compound; space group; case; theory; remark; result; measured
MgAu2Al; P63/mmc; neutral Al vacancy (V_Al), pure-element reservoirs, 32-atom supercell; DFT-PBE; -; formation energy 1.33 eV; -
Zr2TiSiO8; I-4m2; -; DFT-PBE; -; "elastic constant C33 398.9 GPa; elastic constant C44 53.76 GPa; highest zone-centre vibration of the computed cell 918.9 cm⁻¹; Poisson's ratio (Hill average) 0.337; longitudinal speed of sound in a polycrystal 8.028 km/s; transverse speed of sound in a polycrystal 3.985 km/s"; -
O3-NaScO2; R-3m; neutral Sc vacancy (V_Sc), supercell of 28 atoms; mBJ; -; "net spin moment of the cell 3 μB; largest spin moment on one atom 0.506 μB"; -
LaNiBP; P4/nmm; -; MACE-MPA-0 (machine-learned potential); -; elastic constant C44 19.72 GPa; -
Al8As7Sb; Pm; neutral Al-on-As antisite (site 6 of 7), 32-atom cell, from the pure elements; DFT (LDA); doubtful: it includes the strain energy of another functional's geometry; formation energy 3.50 eV; -
(010)-oriented beta-NaFeO2-type lithium indium diselenide surface; -; 4.3-Å-thick slab; r2SCAN+rVV10; -; electron affinity 3.73 eV; -
(100)-oriented rutile germanium dioxide surface; -; 13.3-Å-thick slab; HSE06@PBE; -; theoretical smallest direct gap 3.749 eV; bulk GeO2 (rutile, P42/mnm): band gap 4.6 eV
GeSSe; P3m1; two-dimensional (2D) nanosheet, 3-layer stack; SCAN; doubtful: the smearing may have much effect on the result; electron affinity 5.57 eV; -
(11-20)-oriented In3P2As surface; P3m1; 6.4-Å-thick slab; B3LYP; -; electron affinity 3.97 eV; -
CdBiS2Br; C2/m; -; DFT-r2SCAN; -; "lattice constant a 13.07 Å; lattice constant b 4.032 Å; lattice constant c 9.653 Å; density 6.078 g/cm³; mean distance to the nearest neighbour 2.650 Å; β of the conventional cell 91.54 °"; a = 12.977 Å (293.15 K, X-ray diffraction, on the paper's own axes)
PdZnAl4; I222; -1.2% biaxial strain in the (100) plane; AM05; -; density of states within about 0.4 eV of the Fermi level 0.349 states/eV per atom; -
NiFe; R-3m; -; DFT-PBE; -; "density of states within about 0.2 eV of the Fermi level 0.830 states/eV per atom; mean Fermi velocity 3.697 10⁵ m/s; spin polarisation near the Fermi level -56.49 %; largest spin moment on one atom 2.512 μB"; Fe0.5Ni0.5 (alloy, Fm-3m): ordered moment 2.54 μB (single crystal, for Fe, 300 K, disordered, neutron scattering)